{"compound": "hcp cobalt metal", "space_group": "P63/mmc, #194", "expt.": "bulk modulus = 190.2 GPa", "method": "BLYP", "incompressibility [GPa]": 188}
{"compound": "sodium nitrite", "space_group": "Imm2, #44", "expt.": "bulk modulus = 21.9 GPa (single crystal, X-ray diffraction in a diamond anvil cell)", "method": "revPBE", "incompressibility [GPa]": 19}